Task: estimate the r2SCAN result for PbRhO3 [Fd-3m].
Answer: E_form -1.0 eV/atom

Task: estimate the r2SCAN+U+rVV10 result for AlTiS3 [C2/m].
Answer: max. atomic moment 0.82 μB, magnetization 0.00 T and energy gain of the FM state over the most stable alternative spin configuration -24 meV per magnetic atom

Task: estimate the r2SCAN result for K2TaNb3O11 [P1].
Answer: E_form -2.9 eV/atom

Task: estimate the r2SCAN result for Y2Fe4AlSi3 [Amm2].
Answer: V/N 16 Å3/atom

Task: estimate the r2SCAN+rVV10 result for KZnSb [P6_3/mmc].
Answer: crystal density 4.12 g/cm^3, E_hull (compound itself excluded from the hull) -99 meV per atom and E_coh per atom 2.30 eV/atom

Task: estimate the r2SCAN result for the Nb7S8 (11-21) surface [P3m1].
Answer: surface energy σ 1.1 J m⁻²

Q: What does r2SCAN give for Pt2Os3O7 [Pnma]?
A: The crystal density is 12.85 g/cm^3, the E_hull (compound itself excluded from the hull) is 111 meV per atom, the E_coh per atom is 5.42 eV/atom and the total DOS at the Fermi energy is 0.47 per eV per atom.

Task: estimate the HSE06 result for Ni2O(SO4) [I41/amd].
Answer: calculated energy band gap 4.1 eV

In the lab, VO (Fm-3m) shows a volume of 8.74 Å³/atom (diffraction).
Task: estimate the HSE06 result for vanadium monoxide [Cmcm].
Answer: V/N 10 Å3/atom

Q: What does r2SCAN give for Ni10Co7Fe6Si7O40 [Cm]?
A: The net magnetic moment μ is 0.6 μB/atom.

Task: estimate the r2SCAN+rVV10 result for the arsenic telluride (10-13) surface [P6_3cm].
Answer: surface energy σ 0.3 J m⁻²

Task: estimate the r2SCAN+U result for Fe4Ru2O11 [Cc].
Answer: crystal density 5.69 g/cm^3 and E_hull (compound itself excluded from the hull) 39 meV per atom

Q: What does r2SCAN+U give for Fe3O5 [C2/c]?
A: The crystal density is 4.99 g/cm^3, the E_hull (compound itself excluded from the hull) is 88 meV per atom and the total DOS at the Fermi energy is 0.01 per eV per atom.

Q: What does r2SCAN+rVV10 give for In2Ge2Te5 [P1]?
A: The V/N is 33 Å3/atom.

Task: estimate the r2SCAN+rVV10 result for the Be2SiC2 (201) surface [P-4m2] (remark: may be polar).
Answer: surface energy σ 2.1 J m⁻²

Q: What does r2SCAN+U give for ZnCoO2 [P-4m2]?
A: The energy gain ΔE of the spin-spiral (SS) state vs. the lowest collinear state is 0.0 meV per magnetic atom, the fraction of the spin-twist energy cost canceled by competing exchange interactions is 15 %, the angle away from parallel or antiparallel alignment for the spiral's nearest rotating spins is 0.00 deg and the twist rate of the spin spiral is 0 ° per nm.

Q: What does r2SCAN+rVV10 give for LaCBr [C2/m]?
A: The V/N is 25 Å3/atom.

Task: estimate the r2SCAN result for NbFe6Al5 [P2/m].
Answer: modulus of rigidity (G) 77 GPa and Young's modulus of elasticity 192 GPa

Task: estimate the HSE06 result for BiTiOsO6 [Pna2_1].
Answer: calculated energy band gap 2.0 eV

Task: estimate the HSE06 result for Ge2SiO6 [I-42d].
Answer: modulus of elasticity (HSE06) 55 GPa, modulus of rigidity (G) 23.4 GPa and bulk modulus calculated with the HSE06 hybrid functional 29 GPa

Task: estimate the derived from the RPA on the spins' coupling (on r2SCAN+U's orbitals) result for Ni4O3(OH)2 [P-3m1].
Answer: EFM − E_AFM for the lowest antiparallel configuration (RPA) 82 meV per magnetic atom

Task: estimate the r2SCAN result for Zr2MnRu [Fm-3m].
Answer: E_form -0.3 eV/atom

Q: What does r2SCAN give for YCo [I4_1/amd]?
A: The energy lowering from the most stable collinear to a non-collinear spin structure is 0.0 meV per magnetic atom, the noncollinear stabilization energy with the crystal structure held fixed is 0.0 meV per magnetic atom, the noncoplanar energy gain ΔE vs. the lowest collinear or coplanar spin arrangement is 0.0 meV per magnetic atom, the energy gain of the lowest magnetic state found (collinear or noncollinear) over the trial's own order is 0.0 meV per magnetic atom, the net moment per magnetic atom from an unconstrained noncollinear calculation is 0.00 μB and the net magnetization after relaxing the spin orientations is 0.00 T.

Q: What does r2SCAN+U+rVV10 give for copper germanate [Pnma]?
A: The largest altermagnetic band splitting is 0.16 eV, the average altermagnetic spin splitting is 0.021 eV and the energy gain of the most stable altermagnetic configuration over the lowest non-altermagnetic one is 1.5 meV per magnetic atom.